DFT results

Q: What does HSE06@PBE give for α-silicon nitride?
A: The calculated widest band gap in the vicinity of the Fermi level is 6.095 eV and the calculated gap between the highest occupied and lowest unoccupied levels is 6.095 eV.
Experiment gives Si3N4 (P31c) an optical gap of 5.6 eV (powder, diffuse reflectance edge).

Q: What does AM05 give for a Ge-on-N substitution (next to 3 Al and 1 In) in ScInAl2N4 (Pm) (1 in 16)?
A: The calculated widest band gap in the vicinity of the Fermi level is 0.814 eV and the calculated gap between the highest occupied and lowest unoccupied levels is 0.025 eV.

Task: estimate the HSE06 result for cubic spinel zinc indate.
Answer: calculated widest band gap in the vicinity of the Fermi level 2.952 eV and calculated gap between the highest occupied and lowest unoccupied levels 2.952 eV

Task: estimate the r²SCAN+rVV10 result for a neutral Y vacancy in YScB2O6 (R-3) (40-atom cell).
Answer: calculated widest band gap in the vicinity of the Fermi level 4.516 eV and calculated gap between the highest occupied and lowest unoccupied levels 0.000 eV

Q: What does PBE give for Pb2HfTiO6 (Cm)?
A: The calculated widest band gap in the vicinity of the Fermi level is 2.475 eV and the calculated gap between the highest occupied and lowest unoccupied levels is 2.475 eV.

Q: What does r2SCAN give for InGaPAs (Cm)?
A: The calculated widest band gap in the vicinity of the Fermi level is 0.553 eV and the calculated gap between the highest occupied and lowest unoccupied levels is 0.553 eV.

Task: estimate the r2SCAN result for a neutral interstitial H atom in CdZnTe2 (P3m1) (36-atom cell).
Answer: calculated widest band gap in the vicinity of the Fermi level 1.206 eV and calculated gap between the highest occupied and lowest unoccupied levels 0.000 eV

Task: estimate the GFN1-xTB (tight binding) result for a neutral interstitial H atom in wurtzite silicon carbide (48-atom cell).
Answer: calculated widest band gap in the vicinity of the Fermi level 2.141 eV and calculated gap between the highest occupied and lowest unoccupied levels 0.000 eV
In experiments on undoped SiC (2H, P63mc), the band gap is 3.33 eV (indirect, exciton gap).

Task: estimate the HSE06@PBE result for a neutral missing F atom in alpha-aluminum fluoride (32-atom cell).
Answer: calculated widest band gap in the vicinity of the Fermi level 6.331 eV, calculated gap between the highest occupied and lowest unoccupied levels 2.433 eV, total spin magnetic moment of the cell 1 Bohr magnetons and maximum atom-resolved spin moment 0.099 Bohr magnetons
In experiments on undoped AlF3 (R-3c), the band gap is 11.0 eV (approximate value).

Task: estimate the LAK result for Cl substituting for O in Bi2O2S (I4/mmm) (1 in 10).
Answer: calculated widest band gap in the vicinity of the Fermi level 1.578 eV and calculated gap between the highest occupied and lowest unoccupied levels 0.000 eV

Task: estimate the LAK result for Bi substituting for Mo in WMoSe4 (P-6m2) (under +2.4% of biaxial strain in the (0001) plane, 1 in 4).
Answer: calculated widest band gap in the vicinity of the Fermi level 0.502 eV and calculated gap between the highest occupied and lowest unoccupied levels 0.000 eV
As measured, Mo0.5W0.5Se2 (monolayer, P63/mmc) has an optical gap of 1.65 eV (monolayer, 12 K, photoluminescence).

Q: What does HSE06 give for a neutral In-on-Al antisite defect in InAlO3 (P63/mmc) (30-atom cell)?
A: The calculated widest band gap in the vicinity of the Fermi level is 3.941 eV and the calculated gap between the highest occupied and lowest unoccupied levels is 3.941 eV.